Calculated properties

Task: estimate the HSE result for K4Na2SbBi [P-6m2, #187].
Answer: calculated smallest direct gap 0.592 eV and hole mass (harmonic mean over directions) 0.413 m_e

Experimentally, unstrained Bi2Se3 (R-3m) has a band gap of 0.3 eV (298 K).
Q: What does HSE06+D3 give for paraguanajuatite (bismuth selenide) (-1.5% [1-100] uniaxial strain)?
A: The calculated smallest direct gap is 0.939 eV, the energy relative to the unstrained cell is 1.403 meV/atom and the uniaxial stress, positive in tension is -1.007 GPa.

Task: estimate the HSE result for B2PSb [Pmc21, #26].
Answer: calculated smallest direct gap 1.147 eV

Task: estimate the HSE12s result for BaCa2NP [P4/mmm] (at 6 GPa).
Answer: calculated smallest direct gap 0.413 eV

Q: What does PBEsol+D3(BJ) give for InAl3PAs3 [Pmm2, #25]?
A: The calculated smallest direct gap is 1.181 eV.

Q: What does DFT-LDA give for AgCdAlTe3 [Cm, #8]?
A: The calculated smallest direct gap is 0.374 eV.

Task: estimate the GGA-PBEsol result for FeGa2 [Fddd, #70] (in the FeAl2 lattice) (remark: doubtful: the gap is so narrow that the bands may be crossed or inverted).
Answer: calculated smallest direct gap 0.679 eV

In experiments on unstrained In2S3 (β, I41/amd), the smallest direct gap is 2.03 eV (300 K, optical).
Q: What does r²SCAN give for corundum-type indium sulfide (+0.5% [11-20] uniaxial strain)?
A: The calculated smallest direct gap is 1.206 eV.

Task: estimate the rVV10 result for C2H6Hg2O6S2 [C2/c, #15] (at 3 GPa).
Answer: calculated smallest direct gap 2.688 eV

In the lab, Xe (solid, Fm-3m) shows a band gap of 9.33 eV.
Task: estimate the HSE06+D3 result for xenon (Xe) [Fm-3m, #225].
Answer: calculated smallest direct gap 7.383 eV and hole mass (harmonic mean over directions) 1.981 m_e

Task: estimate the DD-RSH-CAM result for orthorhombic indium tungstate (+3% biaxial strain in (001), no Poisson relaxation).
Answer: calculated smallest direct gap 8.297 eV

When GaN (P63mc) is measured, the band gap is 3.34 eV.
Q: What does MVS give for gallium nitride (GaN) [R3m, #160]?
A: The calculated smallest direct gap is 2.513 eV.